DFT results

- h-BN, -2.25% biaxial strain in the (0001) plane, other dimensions held: rev-vdW-DF2 mean electron effective mass 0.53 m_e
- YSi2NbO8 [I-4]: HSE06@PBE computed smallest direct gap 4.931 eV
- rock-salt YSe: PBE bulk modulus 79 GPa; vs measured: bulk modulus 82 GPa (powder, high-pressure energy-dispersive XRD)
- HfVSiO₆ [P3m1], at 10 GPa: PBE density of states within about 0.2 eV of the Fermi level 0.545 states/eV per atom, spin polarisation near the Fermi level 100 %, largest spin moment on one atom 1.055 μB